Within PBEsol, Ta2TiC3 (space group I4/mmm, no. 139) is found to have a computed band gap Eg of 0.00 eV. Within HSE06@PBE, CdZnGa4O8 (space group C2/m, no. 12) is found to have a computed band gap Eg of 2.33 eV. Within HSE06, the (111) surface plane of calcium fluoride (space group Fm-3m, no. 225) (6.2 Å film) is found to have a computed band gap Eg of 8.47 eV. Measurements on bulk CaF2 (Fm-3m) find a band gap of 11.8 eV. Within PBEsol, the (111) surface plane of purple gold (AuAl2) (13.9 Å film) is found to have a computed band gap Eg of 0.00 eV. Measurements on bulk AuAl2 (Fm-3m) find a band gap of 0 eV (a metal, no gap). InGa2Al3P6 (space group Cm) was studied in HSE06, where its computed band gap Eg equals 2.21 eV. The (0001) surface plane of lithium bismuthide (space group P6_3/mmc, no. 194) (12.7 Å film) was studied in PBEsol, where its computed band gap Eg equals 0.69 eV. Experiment gives bulk Li3Bi (Fm-3m) a band gap of 0.7 eV (thermal gap). The (11-20) surface of AlB2-type HfB2 (space group P6/mmm) (10.9 Å film) was studied in r2SCAN, where its computed band gap Eg equals 0.00 eV. As measured, bulk HfB2 (P6/mmm) has a band gap of 0 eV (a metal, no gap). Al5As2Sb3 (space group I-4m2) was studied in HSE06, where its computed band gap Eg equals 1.50 eV. The (11-20) surface of CsCrS2 (space group R-3m) (5.5 Å film) was studied in HSE06 (remark: doubtful: the run may have ended in a false, metastable or unconverged electronic or spin state), where its computed band gap Eg equals 1.22 eV. A sheet of AsSbSTe2 (space group R3m) (2 layers) was studied in PBE0@PBE, where its computed band gap Eg equals 1.37 eV. Within HSE06@PBE, a (110)-oriented film of sodium selenide (about 10 Å thick) is found to have a computed band gap Eg of 2.85 eV. Within PBEsol, HgPb2SnS4 (space group P2/m, no. 10) is found to have a computed band gap Eg of 0.00 eV. PbHfS3 (space group Pnma, no. 62) was studied in HSE03, where its computed band gap Eg equals 1.55 eV. The (100) surface of SnSi2Ge3 (space group I-4m2) (8.2 Å film, hydrogen-capped) was studied in PBEsol, where its computed band gap Eg equals 0.81 eV. Within HSEsol, cubic antiperovskite Ba3NAs is found to have a computed band gap Eg of 0.66 eV. The (001) surface plane of rock salt scandium monocarbide (9.3 Å film) was studied in r2SCAN, where its computed band gap Eg equals 0.00 eV. Experimentally, bulk ScC (Fm-3m) has a band gap of 0 eV (a metal, no gap). Within HSE06@PBE, the (010) surface plane of Cd3ZnSe4 (space group Cm, no. 8) (4.2 Å film) is found to have a computed band gap Eg of 3.12 eV. ε-FeSi (space group P213) was studied in HSE06, where its computed band gap Eg equals 1.51 eV. In the lab, it shows a band gap of 0.07 eV (cubic B20, single crystal, infrared reflectivity). Ga5P4As (space group R3m, no. 160) was studied in HSE06, where its computed band gap Eg equals 2.01 eV. As measured, GaP0.8As0.2 (alloy, F-43m) has a band gap of 2.06 eV (polycrystal, indirect, photovoltaic and luminescence). Within PBE+D3(BJ), Sb2SeTe2 (space group R3m) is found to have a computed band gap Eg of 0.19 eV. Experiment gives Sb2SeTe2 (R-3m) a band gap of 0.34 eV (296 K, optical transmission). FeCoO4 (space group P2/m, no. 10) was studied in LDA, where its computed band gap Eg equals 0.00 eV. Within PBEsol, a nanosheet of Bi3SbTe4Se2 is found to have a computed band gap Eg of 0.74 eV. Within LDA, the (101) surface of Zr2Rh (space group I4/mcm) (10.5 Å film) is found to have a computed band gap Eg of 0.00 eV. Experimentally, bulk Zr2Rh (I4/mcm) has a band gap of 0 eV (a metal, no gap). Within LDA, Cs2Ag2I3Cl3 (space group Fmm2) is found to have a computed band gap Eg of 0.25 eV. Within HSE06@PBE, PbSi5C6 (space group P31m) is found to have a computed band gap Eg of 2.99 eV. The (11-20) surface plane of LiYGa4 (space group P-6m2, no. 187) (6.5 Å film) was studied in r2SCAN, where its computed band gap Eg equals 0.00 eV. The (100) surface plane of CdBiS2Br (space group C2/m, no. 12) (13.2 Å film) was studied in HSE03, where its computed band gap Eg equals 1.35 eV. The (001) surface of Mn (space group Fm-3m) (13.8 Å film) was studied in PBEsol (remark: doubtful), where its computed band gap Eg equals 0.00 eV. Experimentally, bulk Mn (β, P4132) has a band gap of 0 eV (metallic, no gap). Within PBEsol, the (11-20) surface plane of bismuth antimonide (space group R3m, no. 160) (8.9 Å film) (remark: doubtful: the gap is so narrow that the bands may be crossed or inverted) is found to have a computed band gap Eg of 0.12 eV. The (001) surface plane of anatase hafnium oxide (space group I4_1/amd, no. 141) (10.6 Å film) was studied in HSE06, where its computed band gap Eg equals 5.11 eV. Experiment gives bulk HfO2 (phase not stated) a band gap of 5.55 eV. Within PBEsol, the (110) surface plane of Th3B2C3 (space group P2/m, no. 10) (7.8 Å film) is found to have a computed band gap Eg of 0.00 eV. RuCo2 (space group C2/m) was studied in LDA, where its computed band gap Eg equals 0.00 eV.